Simulation summary

| Formula | Space group | System | Functional | Result | lab value |
|---|---|---|---|---|---|
| Ag8Au | I4/mmm | - | r²SCAN+rVV10 | G 33 GPa; Young's modulus of elasticity 91 GPa | - |
| Co2SbO6 | P-31m, trigonal | - | r²SCAN+rVV10 | volume per atom 9.3 Å³/atom | - |
| Na3Ca3AlSb4 | P63mc | (11-20) surface | r²SCAN+rVV10 | surface energy σ 0.57 J/m^2 | - |
| Dy4Sb3Se | Cmmm | - | r2SCAN | volume per atom 28.1 Å³/atom | - |
| Pb3NiLu5(10-10) surface | P63/mcm, hexagonal | non-spin-polarized | r²SCAN+rVV10 | surface energy σ 1.14 J/m^2 | - |
| AlFe3Si2(103) surface | P4/mmm, tetragonal | non-spin-polarized | r2SCAN | surface energy σ 2.45 J/m^2 | - |
| TiGeO4 | P-421m | - | r²SCAN+rVV10 | density 5.19 g/cm^3; signed distance to the hull of all other phases (positive above) 45 meV/atom; cohesive energy Ec 5.97 eV/atom | - |
| scandium fluoride (ScF3) | P6/mmm, hexagonal | - | r2SCAN | enthalpy of formation -4.25 eV/atom | ScF3 (Pm-3m): formation enthalpy = -1629 kJ/mol (298.15 K, fluorine calorimetry) |
| Ga3Au2Y3 | Cmcm, orthorhombic | - | r2SCAN | net magnetic moment μ 0.00 Bohr magnetons per atom | - |
| Ti3PdZn2 | P4/mmm | - | r²SCAN+rVV10 | G 69 GPa; Young's modulus of elasticity 176 GPa | - |
| Ag2Ba3S4 | C2/m, monoclinic | - | r²SCAN+rVV10 | density 5.32 g/cm^3; signed distance to the hull of all other phases (positive above) 10 meV/atom; cohesive energy Ec 4.49 eV/atom | - |
| RuLa3Sr | Cmmm, orthorhombic | - | r2SCAN | compression modulus 28 GPa | - |